First-principles data

When the (11-22) surface of V5Si3N (space group P63/mcm) is calculated with r²SCAN, the surface energy is 2.26 J/m².

We ran an estimate of Ce³⁺'s light (r2SCAN+U ΔSCF and a learned potential's force constants) on KBaPS4 (space group Pnma) and found that its estimated Ce³⁺ Stokes shift is 0.42 eV and its estimated bandwidth of each component of the Ce³⁺ emission doublet at 300 K is 253 meV.

When Hg₄BeSe₅ (space group #82) is calculated with r2SCAN+rVV10, the average volume per atom is 26.0 Å^3/atom.

When TaCoSi (space group #62) is calculated with r²SCAN, the formation energy from the elements is -0.67 eV/atom.

We ran RPBE on the (100) surface of NdCo2Ga3 (space group Cmcm) (remark: on the NdGa side of (100), N next to Nd, H to Ga and Nd) and found that its RPBE energy barrier for dissociative chemisorption of NH₃(g) is 0.33 eV, its ΔE‡(NH₃* dissociation, RPBE) is 0.95 eV, its RPBE energy of the NH₃ dissociation transition state relative to the gas-phase molecule and clean surface is 0.332 eV and its RPBE dissociative adsorption energy of NH₃ (adjacent fragments) is -0.90 eV.

We ran r2SCAN+rVV10 on the (111) face of SC16 gallium arsenide and found that its surface energy is 0.83 J/m². In experiments on GaAs (zinc-blende, F-43m), the surface energy is 0.86 J/m² ((110) face).

When a neutral missing Bi atom in NaLiBi (space group #59) (Bi-rich) is calculated with r2SCAN+rVV10, the E_form is 1.20 eV.

When Ba₂Mg₆Sn₃ (space group #189) is calculated with r²SCAN, the formation energy from the elements is -0.43 eV/atom.

We ran r2SCAN+rVV10 on Bi₂Se₂S (space group #62) and found that its density is 7.45 g/cm^3, its decomposition energy (negative if stable) is 10 meV per atom and its atomisation energy per atom is 3.13 eV/atom.

We ran r²SCAN on CaAl₂Ge₂ (space group #164) and found that its minimum swap energy ΔE_swap over pairs of unlike atoms is 2.30 eV.

We ran r²SCAN on MgGa2SnAs4 (space group I-42m) and found that its magnetic moment per atom is 0.00 Bohr magnetons per atom.

When the (100) surface of GdCoGa2 (space group Cmmm) is calculated with r²SCAN, the surface energy is 1.43 J/m².

We ran r²SCAN on HfGa2-type TiAl₂ and found that its average volume per atom is 15.7 Å^3/atom. In experiments on TiAl2 (Cmmm), the volume is 16.09 Å³/atom (diffraction).

We ran r2SCAN+rVV10 on IrGa₁₅Si₈Te₈ (space group #5) and found that its magnetic moment per atom is 0.00 Bohr magnetons per atom.

We ran the study of adsorption in HSE06+D4 (starting from r2SCAN's structures) on the (010) surface of GaAl4Sb5 (space group Imm2) and found that its E_ads(H) from HSE06+D4 is 0.43 eV.

We ran r²SCAN on wurtsalt ZnZrN2 (space group P3m1) (remark: no self-trapped carrier was found) and found that its self-trapping energy of the hole polaron is 0.00 eV.